Task: estimate the DFT (r2SCAN) result for FeCo2Ga (Cmmm).
Answer: atomic volume 11.6 Å^3/atom
Experiment gives FeCo2Ga (Fm-3m) a volume of 11.80 Å³/atom (diffraction).

Task: estimate the DFT (LDA) result for SiSSe (I212121).
Answer: atomic volume 22.5 Å^3/atom